Computed values

Formula; Space group; Case; Method; Average volume per atom [Å³/atom]; observed
Ti4C3; R-3m, no. 166; -3% equibiaxial strain in (10-10); PET-OMAD-S (machine-learned potential); 12.2; -
tungsten hexachloride; Im-3m, no. 229; +0.5% equibiaxial strain in (001); rev-vdW-DF2; 34.9; unstrained WCl6 (R-3): volume = 25.50 Å³/atom (diffraction)
Cu2O; Pn-3m; +3% uniaxial strain along [111]; MACE-MPA-0+D3(BJ) (machine-learned potential); 12.8; unstrained Cu2O (Pn-3m): volume = 12.96 Å³/atom (diffraction)
PZT 50/50; I4/m, no. 87; -; PBEsol; 12.9; -
HfNbCN; P-6m2, no. 187; -; r2SCAN; 13.5; -
In2Al2NAs3; Pm, no. 6; -; LDA; 20.6; -
MoRh; P4/mmm, no. 123; -; MACE-MPA-0 (machine-learned potential); 14.8; -
NaScO2; I41/amd, no. 141; -; MACE-MPA-0 (machine-learned potential); 11.7; NaScO2 (R-3m): volume = 11.77 Å³/atom (diffraction)